Calculated properties

| Formula | Space group | Case | Method | Remark | Result | experiment |
|---|---|---|---|---|---|---|
| In2ScLaO6 | P-6m2 | - | MACE-MPA-0 (machine-learned potential) | - | lowest zone-center optical phonon frequency (negative if imaginary) -163.4 cm-1 | - |
| DyMnAl3 | P4/mmm | - | PBE | - | E_form -0.33 eV/atom | - |
| Al1 O3 Sc1 | R3 | -1.5% biaxial strain parallel to (0001) | LDA | doubtful | orientationally averaged effective hole mass (harmonic average) 3.283 m_e | - |
| β-tin Ge | I41/amd | - | PET-MAD-S 1.6 (machine-learned potential) | - | bulk modulus K 74 GPa | Ge (phase not stated): bulk modulus 77 GPa (powder, from equation-of-state fit, energy-dispersive X-ray diffraction) |
| KRbCd2F6 | Fm-3m | - | PET-OMat-S (machine-learned potential) | without LO-TO splitting | highest Γ-point phonon frequency 479 cm-1 | - |
| cubic LaOF | F-43m | - | PBEsol | - | relative total energy (R-3m phase taken as zero) 50.28 meV per atom | - |
| O6 Pb2 Sn1 Ti1 | P4/mmm | - | PW91 | doubtful: it includes the strain energy of another functional's geometry | E_form -1.84 eV/atom | - |
| ordered Mg0.5Zn0.5O | Cmmm | - | HSE06 | - | calculated Eg (direct) 3.645 eV | Mg0.5Zn0.5O (alloy, P63mc): band gap 4.5 eV (film) |
| ordered AlP0.25As0.75 | Pmm2 | - | PBEsol | - | bulk modulus K 76 GPa | - |
| Pd1 S4 Zr1 | P2/m | +1.2% biaxial strain parallel to (100) | LDA | - | calculated VBM–CBM gap 0.00 eV | - |
| Mo2 Nb1 W2 | Fmm2 | -1.5% biaxial strain parallel to (001) | MACE-MPA-0 (machine-learned potential) | - | strain energy per atom 11.33 meV per atom; avg. in-plane stress (+ = tension) -7.643 GPa | - |
| ordered NiGe0.5Si0.5 | P21/m | +0.8% biaxial strain parallel to (100) | PBEsol | - | length of lattice vector a 5.139 Å; lattice parameter b 3.440 Å; lattice constant c 5.685 Å; calculated density 7.207 g cm⁻³; mean nearest-neighbour distance 2.293 Å; distance from germanium to the closest atom in its first coordination shell 2.332 Å | - |